[B3LYP] ErRbS2 (#166), at 2 GPa: maximum local spin moment = 2.888 μ_B
[DFT (PBEsol)] VKSe2O8 (#12): maximum local spin moment = 1.707 μ_B
[r2SCAN meta-GGA] MnS (#194) (remark: not the ground state): maximum local spin moment = 4.454 μ_B [experiment: MnS (α, Fm-3m): ordered moment 5 μB (for Mn, low temperature, neutron diffraction)]
[DFT (PBEsol)] Cr4Zn2CP (P-3m1) (remark: doubtful): maximum local spin moment = 0.118 μ_B
[HISS] FeCaSrBaO6 (#131): maximum local spin moment = 2.691 μ_B
[HSE03] V2KS2O (#123), -0.8% equibiaxial strain in (001): maximum local spin moment = 1.716 μ_B
[DFT (PBEsol)] CeLi3Sb2 (#164), +2.4% shear deformation between [11-20] and [1-100]: maximum local spin moment = 0.876 μ_B, energy relative to the unstrained structure = 1.574 meV per atom, τ = 0.973 GPa
[HISS] Ni2FePt2Si2 (#12), two-up, one-down spin sequence (remark: doubtful: the cells may be in different spin or electronic states, so their differences needn't come from the stated change): maximum local spin moment = 2.682 μ_B, energy relative to the FM-initialized state = -320.2 meV per Fe atom
[DFT-LDA] VHfBr6 (#162), 120° magnetic spiral: maximum local spin moment = 2.281 μ_B, total energy difference ΔE relative to the FM-initialised state = -49.65 meV per V atom
[PBE+U] Li4NiBiO6 (C2/c): maximum local spin moment = 1.200 μ_B
[HSE06+D3(BJ)] C6H8Cl6Cu2N4 (P-1), -2.4% biaxial strain in the (001) plane (remark: not the ground state): maximum local spin moment = 0.639 μ_B
[HSE06 hybrid DFT] VMnKF6 (#149), -3% equibiaxial strain in (0001): maximum local spin moment = 4.641 μ_B, energy relative to the unstrained structure = 9.335 meV per atom, mean in-plane normal stress in the tension-positive convention = -2.869 GPa
[HSE06 hybrid DFT] cubic ReK2Cl6, uniaxially strained by +1.5% along [001] (remark: not the ground state): maximum local spin moment = 2.613 μ_B, energy relative to the unstrained structure = 0.203 meV per atom, uniaxial stress σ (positive in tension) = 0.197 GPa [experiment: unstrained ReK2Cl6 (Fm-3m): ordered moment 2.7 μB (for Re, neutron diffraction)]
[r2SCAN meta-GGA] Au3V (#194): maximum local spin moment = 2.584 μ_B
[DFT (PBEsol)] TiCo (Pm-3m), -2.4% uniaxial strain along [111] (remark: doubtful): maximum local spin moment = 0.668 μ_B
[r2SCAN meta-GGA] CdMoF6 (R-3), +0.8% biaxial strain in the (0001) plane: maximum local spin moment = 1.281 μ_B
[HSE06 hybrid DFT] Ti17O47 (#10): maximum local spin moment = 1.024 μ_B
[vdW-DF-cx] CaLa2MnO6 (R-3): maximum local spin moment = 2.588 μ_B
[HSE06 hybrid DFT] α-TiCl3 (#148): maximum local spin moment = 0.886 μ_B
[DFT-LDA] ReCaF6 (#148), uniaxially strained by -2.4% along [0001]: maximum local spin moment = 2.157 μ_B
[TASK] Cr2CaS4 (#10), ferromagnetic alignment: maximum local spin moment = 3.029 μ_B
[HSE06 hybrid DFT] FeSrBa2S6 (#87): maximum local spin moment = 2.961 μ_B
[DFT (PBEsol)] FeCrV2 (#225), cell parameters taken from V2MoFe: maximum local spin moment = 0.000 μ_B, Poisson's ratio (Hill) = 0.279, longitudinal wave velocity of the polycrystalline aggregate = 6.486 km s⁻¹, aggregate shear-wave velocity VS = 3.588 km s⁻¹, Debye temperature ΘD from the average sound velocity = 511.2 K
[r2SCAN+rVV10] V2MnO2F8 (#12), at 1 GPa: maximum local spin moment = 4.469 μ_B
[BLYP] Rb2MnBr4 (Fmmm), +1% uniaxial strain along [001]: maximum local spin moment = 4.464 μ_B
[HISS] GdI3, 2D form: maximum local spin moment = 7.035 μ_B
[BLYP] FeRb3H6 (#225): maximum local spin moment = 1.106 μ_B
[vdW-DF-cx] rokühnite (H4FeO2Cl2), uniaxially strained by +1.5% along [001]: maximum local spin moment = 3.525 μ_B, uniaxial stress σ (positive in tension) = 0.634 GPa
[HSE06 hybrid DFT] NbTi2Te4 (#12): maximum local spin moment = 1.036 μ_B
[DFT (PBEsol)] β-Pu2O3, uniaxially strained by +1.2% along [11-20]: maximum local spin moment = 4.183 μ_B, energy relative to the unstrained structure = 0.700 meV per atom, uniaxial stress σ (positive in tension) = 1.351 GPa [experiment: unstrained Pu2O3 (P-3m1): ordered moment 0.6 μB (powder, for Pu, neutron diffraction below the Neel temperature of 19 K)]
[TASK] CoZrF6 (I4/m): maximum local spin moment = 2.825 μ_B
[PBEsol+SOC] Gd2S2Te (#139): maximum local spin moment = 6.722 μ_B, maximum absolute m_orb over all atomic sites = 0.056 μ_B